NiAu4In (space group P4/mmm) / OFR2 / volume: 16.7 Å³ per atom
zinc blende cadmium(II) telluride, +0.8% uniaxial strain parallel to [110] / bond-order (force field) (remark: without LO-TO splitting) / highest zone-center phonon: 184 cm⁻¹; vs lab value: unstrained CdTe (F-43m): highest zone-centre phonon = 141 cm⁻¹ (Raman scattering)